First-principles data

## ordered In1.5Ga0.5O3 (#146), Zn_Ga, 1 in every 4 substituted
DFT-PBE results
net spin moment of the cell: 0.999 μB
largest spin moment on one atom: 0.101 μB

## ordered W0.5Mo0.5S2 (#187), neutral Mo_i, 24-atom supercell, referenced to the pure elements
MACE-MPA-0+D3(BJ) (machine-learned potential) results
defect formation energy: 0.82 eV

## TiSnSe4 (#12), two-dimensional crystal, number of layers: 3
DFT (LDA) results
work function: 5.92 eV

## ordered TiGa0.5Al0.5 (#65), neutral Ga_Al, 32-atom supercell, referenced to the pure elements
DFT-r2SCAN results
remark: doubtful: it includes the strain energy of another functional's geometry
defect formation energy: -0.16 eV

## InGaAlN3 (#156)
PET-OMat-S (machine-learned potential) results
volume: 12.8 Å³/atom

## ordered Ta0.5Nb0.5As0.5P0.5 (010) surface (#44), 5.1 Å slab
DFT-PBEsol results
work function: 4.23 eV

## PbSn3O8 (010) surface (#65), 6.9 Å slab
DFT-PBE results
surface energy: 0.70 J/m2

## HfNb2CN2 (#164), neutral Nb_Hf, 24-atom supercell
DFT-PBE results
density of states within about 0.4 eV of the Fermi level: 0.377 states/eV per atom

## PtPd3Ni2Si3 (010) surface (#38), 10.6 Å slab
DFT-PBEsol results
surface energy: 2.14 J/m2

## monoclinic ZrO2 (P21/c), (001) surface, 5.2 Å film
PBE0@PBE results
calculated band gap: 6.60 eV
lab value: bulk ZrO2 (P21/c): band gap 5.5 eV

## Pt3NiSi4 (010) surface (#11), 5.3 Å slab
DFT-r2SCAN results
density of states within about 0.2 eV of the Fermi level: 0.422 states/eV per atom

## Ta2Se (P4/nmm), (100) surface, 8.4 Å film
LDA+SOC results
calculated band gap: 0.00 eV
lab value: bulk Ta2Se (P4/nmm): band gap 0 eV (a metal, no gap)

## ordered Ge0.5Si0.5O2 (100) surface (#4), 4.4 Å slab
DFT-PBE results
surface energy: 0.45 J/m2

## rhombohedral Sb (R-3m), (0001) surface, 14.7 Å film
DFT (LDA) results
remark: doubtful: it includes the strain energy of another functional's geometry
surface energy: 0.34 J/m2

## HfZrGe2O8 (Pm)
MACE-MPA-0 (machine-learned potential) results
volume: 18.5 Å³/atom

## Ti2N2O (110) surface (#36), 15.6 Å slab
PBE+U results
remark: doubtful: it includes the strain energy of another functional's geometry
surface energy: 0.32 J/m2

## SrMgSe2 (#166), Ag_Sr, biaxial ε∥ = -1.5% in (0001) ({111} in cubic indices), 1/7 substitution
PBE+D3 results
remark: doubtful
net spin moment of the cell: 0.004 μB
largest spin moment on one atom: 0.000 μB

## Li2NbBiO6 (#146), W_Bi, 1 in every 4 substituted
DFT-PBE results
remark: doubtful: it includes the strain energy of another functional's geometry
substitution energy: -5.94 eV

## AlGaO3 (R-3)
WC results
remark: doubtful: it includes the strain energy of another functional's geometry
energy of formation: -2.50 eV/atom

## MnNiAlSi (#216)
DFT-PBE results
volume: 11.4 Å³/atom

## scandium fluoride (ScF3) (#221)
DFT-r2SCAN results
remark: doubtful
mean electron mass: 1.62 m_e

## A15 Nb3Pb
PET-OMat-S (machine-learned potential) results
volume: 19.5 Å³/atom
lab value: volume 18.96 Å³/atom (diffraction)

## PdPtTe2 (#160), neutral Pt_Te (next to 3 Pd), 28-atom supercell
rev-vdW-DF2 results
mean outward shift of the defect site's first shell of neighbours: -0.309 Å
largest shift of a host atom: 0.322 Å

## Cd3SSe2 (R3), P substituting for S (site 2 of 2), 1 in 4
DFT-PBEsol results
substitution energy: 2.19 eV